| Formula | Symmetry | Method | Remark | Result | measured |
|---|---|---|---|---|---|
| K₃CuO₂I | P2₁/m | r2SCAN meta-GGA | the magnetic order is undecided | magnetization M 0.0 Bohr magnetons per atom | - |
| Y₃GaI₃ | P3̄1m | GGA-PBE | - | magnetization M 0.0 Bohr magnetons per atom | - |
| MnCoP | F4̄3m | GGA-PBE | - | maximum atomic magnetic moment μ_max 2.78 μB; saturation magnetic polarisation J_s 0.91 T; abs((N_↑ − N_↓)/(N_↑ + N_↓)) at E_F 100 %; energy by which FM order is favored over the best competing order 107 meV per magnetic atom | MnCoP (Pnma): saturation moment per atom 1.01 μB (powder, magnetization) |
| MnRe₂O₈ | P3̄m1 | r2SCAN+U | - | mean atomic volume 17 Å³ per atom | - |
| Ni2(PO4)F | I41/amd | r2SCAN+U | - | heat of formation -2.1 eV per atom | - |
| TlAg₃Te₂ | C2/m | r2SCAN+rVV10 | - | mean atomic volume 26 Å³ per atom | - |
| SiAsTe3 | P2/m | r2SCAN+rVV10 | - | mean atomic volume 36 Å³ per atom | - |
| U₄BC₄ | I4/mmm | r2SCAN meta-GGA | - | mean atomic volume 14 Å³ per atom | - |